At the rev-vdW-DF2 level, Cu2Te3 (space group C2/m) shows an E$_{form}$ of 0.00 eV/atom.

According to r2SCAN, SrZnPF (114) (space group P4/nmm) has a surface energy σ of 0.79 J m-2.

At the r2SCAN level, BaTe$_{2}$O$_{6}$ (space group Cmcm) shows a G-modulus of 38 GPa and an E-modulus of 100 GPa.

At the r2SCAN+rVV10 level, Al$_{2}$TeSe$_{4}$ (101) (space group I4/m) shows a surface energy σ of 0.46 J m-2.

According to r2SCAN, cubic Laves phase YCo$_{2}$ (100) (space group Fd$\bar{3}$m) has a surface energy σ of 1.55 J m-2.

According to BSE on r2SCAN, YVO4 (space group I41/amd) has an O K-edge linear dichroism of 1.53 Mb and a BSE core-exciton binding energy of the first O K-edge peak of 2.2 eV.

At the G₀W₀@r2SCAN level, ZnAs$_{2}$ (space group P2$_{1}$/c) (start: r²SCAN) shows a minimum direct gap from r²SCAN-based G₀W₀ of 1.04 eV and a G₀W₀/r²SCAN gap difference E$_{g}$(direct) − E$_{g}$(fundamental) of 0.00 eV. Experiment gives it a band gap of 0.98 eV (300 K, exciton line in transmission plus binding energy).

At the r2SCAN level, HoTa$_{3}$O$_{9}$ (102) (space group P2$_{1}$/m) shows a surface energy σ of 1.08 J m-2.